Simulation summary

[r²SCAN+U+rVV10] Sn2MnI6 [C2/m]: calculated least direct gap = 2.56 eV, calculated band gap with spin-orbit coupling = 2.31 eV
[RPBE] NiCaGe3(1 1 2) surface [I4mm], slab: large: adsorption energy of C by RPBE = 3.40 eV
[r2SCAN] alpha-titanium silicon carbide, dilute limit of Se doping: heat of solution of Se on C's site = 1.33 eV, heat of solution of Se on C's site at saturation = 3.23 eV, change of volume by one atom of Se on C's site = 12.6 Å³
[r2SCAN] Cu2Sr3O6 [I4/mmm]: bulk modulus = 117 GPa
[r2SCAN] Zr4HfN4 [I4/m]: magnetic moment = 0.00 μB per atom
[r2SCAN] Pt3DySi2 [Imma] (remark: 4f moments left out; the magnetic order is undecided): largest atomic moment = 0.11 μB, magnetisation = 0.03 T, size of the spin polarisation at Fermi level = 7 %
[r²SCAN+rVV10] YRu2CP [Cmcm], (110) surface: work function = 3.15 eV
[HSE06] Bi2SeS2 [Pnma]: calculated least direct gap = 1.91 eV
[band alignment in G0W0 (on r²SCAN's bands)] Bi6TeO12 [R-3], (11-20) surface: ionisation energy by G0W0 at the most stable face = 5.91 eV, electron affinity by G0W0 = 2.09 eV
[HSE06] monoclinic TaBiBa2O6: calculated band gap = 3.50 eV; vs measured: TaBiBa2O6 (R-3): band gap = 3.2 eV (film, 40 nm, optical absorption)
[the study of adsorption in HSE06+D4 (starting from r²SCAN's structures)] InRu4Hf3(1 1 0) surface [Im-3m]: adsorption energy of CO by HSE06+D4 = -2.929 eV
[HSE06] ZrHfEuBaO6 [F-43m]: calculated band gap = 2.75 eV
[r2SCAN] Bi2K4O5 [P-1]: electronic permittivity by r2SCAN = 3.32
[HSE06] Mo2ZnO7 [P21]: calculated least direct gap = 4.86 eV, calculated band gap with spin-orbit coupling = 4.84 eV
[r2SCAN] strontium orthoplumbate (Sr2PbO4) [Pbam]: shear modulus = 49 GPa, Young's modulus = 128 GPa
[r²SCAN+rVV10] AlNa3As2 [Ibam]: bulk modulus = 25 GPa
[r²SCAN+rVV10] NaNbO2 [P63/mmc], (0001) surface (remark: may be polar): surface energy = 2.10 J/m²
[r2SCAN] KSi2P3 [C2/c]: formation energy = -0.44 eV per atom
[r²SCAN+rVV10] langasite-type ZrGa5La3O14: bulk modulus = 139 GPa
[r2SCAN] GaMg2AgS4(0 1 0) surface [Pmn21]: surface energy = 0.53 J/m²
[the study of adsorption in HSE06 (starting from r²SCAN's structures)] NaInSb [C2/m], (001) surface: adsorption energy of CO by HSE06 = -0.14 eV
[r2SCAN] Co6GeSi [P4/mmm], dilute P solute: change of volume by one atom of P = -1.2 Å³
[r2SCAN] FeGd6Sb2 [P-62m]: energy of the cheapest swap of two unlike atoms = 0.90 eV
[r²SCAN+rVV10] CaLiBr3 [P21/m]: density = 3.29 g/cm³, energy above competing phases = 15 meV/atom, cohesive energy = 3.71 eV/atom